Calculated properties

Task: estimate the DFT-LDA result for Ti3Rh2Cu2Al [Pmm2] (+0.8% biaxial strain in the (001) plane).
Answer: density of states within about 0.2 eV of the Fermi level 0.924 states/eV per atom

Q: What does MS-B86bl give for BaSr2Hg4 [Immm] (-4.5% biaxial strain in the (001) plane, other dimensions held)?
A: The density of states within about 0.2 eV of the Fermi level is 0.718 states/eV per atom.

Q: What does GGA-PBEsol give for ordered Ta3W0.5Mo0.5 [I4/mmm] (-0.5% biaxial strain in the (110) plane)?
A: The density of states within about 0.2 eV of the Fermi level is 1.054 states/eV per atom, the energy relative to the unstrained cell is 1.022 meV/atom and the mean in-plane stress, positive in tension is -1.823 GPa.

Task: estimate the GGA-PBEsol result for MnCoTiSi2 [I-4m2].
Answer: density of states within about 0.2 eV of the Fermi level 0.969 states/eV per atom, spin polarisation near the Fermi level -45.08 %, largest spin moment on one atom 1.866 μB, magnetocrystalline anisotropy (positive for an easy axis) 0.024 meV/atom, magnetocrystalline anisotropy per volume (positive for an easy axis) 0.302 MJ/m³ and orbital moment of the most magnetic element 0.023 μB

Task: estimate the HSE result for Ti2Te [P63/mmc].
Answer: density of states within about 0.2 eV of the Fermi level 0.483 states/eV per atom, shear modulus (Hill average) 61.16 GPa, Young's modulus (Hill average) 154.4 GPa, elastic constant C11 155.1 GPa, elastic constant C12 66.78 GPa and elastic constant C13 78.51 GPa

Task: estimate the AM05 result for Sr2ZrIrO6 [C2/m] (at 6 GPa).
Answer: density of states within about 0.2 eV of the Fermi level 0.505 states/eV per atom, spin polarisation near the Fermi level -22.94 % and largest spin moment on one atom 0.398 μB

Q: What does r²SCAN+D3(BJ) give for W2VS3Se3 [Cm] (-1.5% biaxial strain in the (100) plane)?
A: The density of states within about 0.2 eV of the Fermi level is 0.376 states/eV per atom, the energy relative to the unstrained cell is 4.090 meV/atom and the mean in-plane stress, positive in tension is -2.248 GPa.

Q: What does MS-PBEl give for ScRh4Al3 [Pmmm]?
A: The density of states within about 0.2 eV of the Fermi level is 0.260 states/eV per atom.

Q: What does optPBE-vdW give for RhAuCu4 [Pmmm] (-1.5% biaxial strain in the (001) plane)?
A: The density of states within about 0.2 eV of the Fermi level is 0.678 states/eV per atom.

Q: What does DFT-LDA give for CuAu-type NiPt (-1.2% biaxial strain in the (100) plane)?
A: The density of states within about 0.2 eV of the Fermi level is 1.794 states/eV per atom, the mean Fermi velocity is 2.977 10⁵ m/s and the largest spin moment on one atom is 0.000 μB.
Experimentally, unstrained Ni0.5Pt0.5 (alloy, Fm-3m) has an ordered moment of 0.28 μB (for Ni, magnetic diffuse neutron scattering).

Task: estimate the OFR2 result for Ta7Ni [Pm-3].
Answer: density of states within about 0.2 eV of the Fermi level 1.215 states/eV per atom

Task: estimate the PBEsol+SOC result for Mn3Ag2 [I4/mmm].
Answer: density of states within about 0.2 eV of the Fermi level 0.859 states/eV per atom, largest spin moment on one atom 3.582 μB and largest orbital moment on one atom, in size 0.004 μB